According to r²SCAN, BeNaSb (space group P6₃/mmc) (under biaxial strain of -0.8% in the (0001) plane) has a computed band gap of 1.2 eV.
According to RPBE, ZrSiO₄ (zirconium silicate) (space group P2₁) has a computed band gap of 4.5 eV. Experimentally, ZrSiO4 (phase not stated) has a band gap of 6.5 eV (approximate).
According to revTPSS, ZrS₂ (zirconium disulfide) (space group I4₁/amd) has a computed band gap of 0.4 eV. When ZrS2 (phase not stated) is measured, the band gap is 1.68 eV (single crystal, 298 K, indirect, E perpendicular to c, optical transmission).
At the PBE0@PBE level, Li₈GeO₆ (space group R3̄) shows a computed band gap of 6.7 eV.
At the HSE06@PBE level, PbZrSr₂O₆ (space group P4mm) shows a computed band gap of 2.3 eV.
According to r²SCAN, SnSiO₄ (space group P2) has a computed band gap of 2.9 eV.
At the PBE0@PBE level, Cs2LiLaI6 (space group Fm-3m) shows a computed band gap of 5.1 eV.
According to optB88-vdW, Au₂Ag₂PF (space group P4mm) (at a pressure of 10 GPa) has a computed band gap of 0.0 eV.
According to HSE, SnTiPb₂O₆ (space group Amm2) has a computed band gap of 3.2 eV.
At the HSE06@PBE level, Ge₂SbAsTe₅ (space group P3m1) (-2.4% uniaxial strain parallel to [11̄00]) (remark: doubtful: the step to a band edge, which was taken from another method's bands, may not hold here) shows a computed band gap of 0.3 eV.
According to RPBE, Al₄Mo (space group Immm) has a computed band gap of 0.0 eV.
According to optB88-vdW, Hg₂Sn₄Se₃Te₃ (space group P2/m) (at a pressure of 4 GPa) has a computed band gap of 0.0 eV.
According to DFT-LDA, TiCo (space group P-6m2) has a computed band gap of 0.0 eV. Experimentally, TiCo (Pm-3m) has a band gap of 0 eV (a metal, no gap).
According to r2SCAN+rVV10, Mo₂NbTaO₁₁ (space group R3m) has a computed band gap of 2.8 eV.
According to GGA-PBE, Fe2Co21B6 (space group Fm-3m) has a computed band gap of 0.0 eV.
At the r²SCAN level, InFeBi₂O₆ (space group R3) shows a computed band gap of 1.8 eV.
According to HSE06@PBE, Na₃ClI₂ (space group P3̄m1) has a computed band gap of 4.2 eV.
At the WC level, TaNbW2 (space group F-43m) (at 3 GPa) shows a computed band gap of 0.0 eV.
According to DFT-LDA, 3R-molybdenum diselenide (under biaxial strain of -1.5% in the (0001) plane) has a computed band gap of 0.8 eV. In experiments on MoSe2 (R3m), the optical gap is 1.54 eV (nanostructure, 1 layer, photoluminescence).
According to HSE06@PBE, LiCsH₄SO₅ (space group Cm) (under biaxial strain of +1.5% in the (001) plane) has a computed band gap of 5.6 eV.
According to PBE+D3, CdPbO₂ (space group Pmma) has a computed band gap of 0.0 eV.
At the GGA-PBE level, ScAs (scandium arsenide) (space group P6₃/mmc) (optimized from the NiAs prototype) shows a computed band gap of 0.0 eV. In the lab, ScAs (Fm-3m) shows a band gap of 0 eV (metallic, no gap).
At the HSE06@PBE level, YNbO₄ (yttrium niobate) (space group P2/c) ((010)-plane biaxial strain: +2%, cell clamped out of plane) shows a computed band gap of 5.4 eV. Experiment gives unstrained YNbO4 (C2/c) an optical gap of 4.3 eV (luminescence excitation spectrum).
According to HSE06@PBE, Ga₂InN₃ (space group Cm) (under biaxial strain of +2% in the (100) plane) has a computed band gap of 1.4 eV.